First-principles data

crystal & space group & measured & theory & volume [Å³/atom] \\
\hline
rock-salt RbH & Fm-3m & volume = 27.50 Å³/atom (diffraction) & PET-MAD (a learned potential that was trained on r²SCAN), at its own relaxed structure and not DFT's & 26.7 \\
YbB6 & Pm-3m & - & HSE06+D3 & 9.8 \\
α-trimagnesium dibismuthide & - & - & r2SCAN meta-GGA & 27.9 \\
tungsten tetrachloride oxide (WOCl$_4$) & I4 & volume = 23.94 Å³/atom (diffraction) & GGA-PBE & 31.0 \\
gaspéite (nickelous carbonate) & - & volume = 9.05 Å³/atom (diffraction) & r²SCAN0 & 8.9 \\
cadmium silicon diphosphide chalcopyrite & - & - & DFT-LDA & 20.4 \\
Ba3ThSe7 & Imm2 & - & MS2 & 31.6 \\
rubidium graphite (RbC$_8$) & Fddd & - & HSE06+D3 & 12.9 \\
CdHgSBr & Cmmm & - & r²SCAN-L & 28.1 \\
delafossite CuInO2 & R-3m & volume = 13.60 Å³/atom (diffraction) & BEEF-vdW & 14.4 \\
Na2Ga2GeS6 & Fdd2 & volume = 23.31 Å³/atom (293 K, diffraction) & HSE06+D3 & 22.4 \\
beta-strontium carbodiimide & - & volume = 17.12 Å³/atom (293 K, diffraction) & SCAN & 16.9 \\
TiNiSb & F-43m & volume = 16.92 Å³/atom (diffraction) & r²SCAN+D3 & 16.9 \\
ZnSO4·7H2O & P212121 & - & optB86b-vdW & 8.8 \\
α-lithium iridate & C2/m & - & BLYP & 9.6 \\
EuLiPSe$_4$ & Ama2 & - & GGA-PBE & 26.1 \\